{"formula": "AgInS2", "sg": "Pmn21", "xc": "r²SCAN", "volume [Å³ per atom]": 25.0, "observed": "AgInS2 (R-3m): volume 19.76 Å³/atom (diffraction)"}
{"formula": "AuGa", "sg": "P-6m2", "xc": "r²SCAN", "calculated band gap [eV]": 0.00, "observed": "AuGa (B31): band gap 0 eV (a metal, no gap)"}
{"formula": "Mg4PdSn", "sg": "I422", "xc": "r²SCAN", "density [g/cm³]": 4.232, "mean distance to the nearest neighbour [Å]": 2.836, "lattice constant a [Å]": 6.901, "lattice constant c [Å]": 5.312, "mean distance from the Sn site to its 10 nearest neighbours [Å]": 2.872}
{"formula": "PbSnSSe", "sg": "R-3m", "case": "biaxial ε∥ = -3%, (0001) plane", "xc": "r²SCAN", "lowest optical phonon at the zone centre (negative if imaginary) [cm⁻¹]": -46.29}
{"formula": "ScIr3", "sg": "Pm-3m", "case": "on the lattice of VIr3", "xc": "HSE12", "calculated band gap [eV]": 0.00}
{"formula": "RbCuS", "sg": "Cmcm", "xc": "r²SCAN", "formation energy [eV per atom]": -0.86}
{"formula": "SrMgPdSi2", "sg": "I-4m2", "xc": "PET-OMat-S (machine-learned potential)", "formation energy [eV per atom]": -0.55}
{"formula": "Y2Sc2Si2N", "sg": "I4/mmm", "xc": "r2SCAN+SOC", "density of states within about 0.2 eV of the Fermi level [states/eV per atom]": 0.787}
{"formula": "VAg2", "sg": "P6/mmm", "xc": "GGA-PBEsol", "remark": "not the ground state; doubtful", "bulk modulus [GPa]": 151}
{"formula": "CoAl2", "sg": "P4/mmm", "xc": "GGA-PBEsol", "transverse speed of sound in a polycrystal [km/s]": 4.296, "elastic Debye temperature [K]": 581.5}
{"formula": "In6WO12", "sg": "R-3", "case": "biaxial ε∥ = -1.5%, (0001) plane", "xc": "r²SCAN", "calculated smallest direct gap [eV]": 2.810}
{"formula": "ZrNb2N", "sg": "P4/nmm", "xc": "r²SCAN", "lattice constant a [Å]": 3.313, "lattice constant c [Å]": 11.21, "density [g/cm³]": 7.857, "mean distance to the nearest neighbour [Å]": 2.321}
{"formula": "Rb2K2BeAsP", "sg": "R3m", "case": "ε = -3% along [11-20], all other strain components zero", "xc": "GGA-PBEsol", "remark": "doubtful", "mean electronic relative permittivity": 4.612, "long-wavelength refractive index (mean over directions)": 2.148}
{"formula": "MgCdZn2Te4", "sg": "R3m", "xc": "GGA-PBEsol", "bulk modulus [GPa]": 43}
{"formula": "Pt2CuLi", "sg": "Pmmm", "xc": "LDA (VWN)", "density of states within about 0.2 eV of the Fermi level [states/eV per atom]": 0.755, "mean Fermi velocity [10⁵ m/s]": 4.004}
{"formula": "Mo2WAl", "sg": "P4/mmm", "xc": "LDA", "elastic Debye temperature [K]": 353.8}
{"formula": "Ta10MoW", "sg": "C2/m", "case": "+1.5% biaxial strain in the (001) plane", "xc": "r2SCAN+D3(BJ)-ATM", "density of states within about 0.4 eV of the Fermi level [states/eV per atom]": 1.101}
{"formula": "In4GaSb3As2", "sg": "R3m", "xc": "GGA-PBEsol", "formation energy [eV per atom]": -0.11}
{"formula": "NiAs-type PtSn", "sg": "P63/mmc", "case": "biaxial ε∥ = -0.8%, (11-20) plane", "xc": "revTPSS", "volume [Å³ per atom]": 20.0, "observed": "unstrained PtSn (P63/mmc): volume 19.81 Å³/atom (diffraction)"}
{"formula": "CsICl2", "sg": "P63/mmc", "xc": "GGA-PBEsol", "mean electronic relative permittivity": 2.491, "long-wavelength refractive index (mean over directions)": 1.578, "birefringence (extraordinary less ordinary index)": 0.386, "observed": "CsICl2 (R-3m): refractive index 1.611 (at 589 nm, in the basal plane)"}
{"formula": "SnGeSe4", "sg": "C2/m", "case": "+1.5% biaxial strain in the (100) plane", "xc": "BEEF-vdW", "energy relative to the unstrained cell [meV/atom]": 4.082, "mean in-plane stress, positive in tension [GPa]": 1.546}
{"formula": "BaSrPt2O6", "sg": "Amm2", "xc": "r²SCAN", "hole mass (harmonic mean over directions) [m_e]": 1.868}
{"formula": "CdHg2Zn2Te5", "sg": "R3m", "xc": "r²SCAN", "remark": "doubtful", "mean lattice thermal conductivity at 300 K [W/(m K)]": 1.490, "lattice thermal conductivity across the c axis at 300 K [W/(m K)]": 1.779, "lattice thermal conductivity along the c axis at 300 K [W/(m K)]": 0.911, "mean lattice thermal conductivity at 300 K with a single isotope of each element [W/(m K)]": 1.501}
{"formula": "ZrSiC2", "sg": "P3m1", "case": "at 10 GPa", "xc": "revTPSS", "calculated smallest direct gap [eV]": 0.788}
{"formula": "CsAgTe", "sg": "P-6m2", "xc": "GGA-PBEsol", "mean electron effective mass [electron masses]": 0.08}
{"formula": "Sr4Se2BrCl3", "sg": "Cm", "xc": "r²SCAN", "static dielectric constant": 7.4}
{"formula": "α-AgGaO2", "case": "+3% shear deformation between [11-20] and [0001]", "xc": "r²SCAN", "calculated smallest direct gap [eV]": 2.317, "observed": "unstrained AgGaO2 (β, Pna21): band gap 2.1 eV"}
{"formula": "LaAu5", "sg": "P4/mmm", "xc": "r²SCAN", "density of states within about 0.2 eV of the Fermi level [states/eV per atom]": 0.325, "Drude plasma energy (mean over directions) [eV]": 4.942, "Drude plasma energy (in the basal plane) [eV]": 4.846, "Drude plasma energy (along c) [eV]": 5.130, "resistivity times mean free path, ρλ (mean over directions) [10⁻¹⁶ Ω m²]": 15.92, "resistivity times mean free path, ρλ (in the basal plane) [10⁻¹⁶ Ω m²]": 16.67}
{"formula": "delta′-Ti2N", "sg": "I41/amd", "case": "biaxial ε∥ = -2%, (100) plane", "xc": "GFN1-xTB (tight binding)", "lowest optical phonon at the zone centre (negative if imaginary) [cm⁻¹]": 196.4}
{"formula": "antiperovskite Lu3AlC", "sg": "Pm-3m", "xc": "r²SCAN", "volume [Å³ per atom]": 21.0}
{"formula": "Ni9FeSn2", "sg": "Immm", "xc": "PET-OMat-S (machine-learned potential)", "volume [Å³ per atom]": 12.3}
{"formula": "Ta3Co", "sg": "P4/mmm", "xc": "EAM (force field)", "lowest optical phonon at the zone centre (negative if imaginary) [cm⁻¹]": 99.60}